Simulation summary

[r²SCAN+D4] BiSbSe2Te (R3m), sheet, 1 layer: theoretical direct band gap = 1.349 eV; vs experimental value: bulk BiSbSe2Te (tetradymite solid solution, R-3m): band gap = 0.3 eV (77 K, scanning tunneling spectroscopy)
[HSE06] damiaoite (PtIn2), (311)-oriented surface, t_film = 9.6 Å: theoretical VBM–CBM gap = 0.00 eV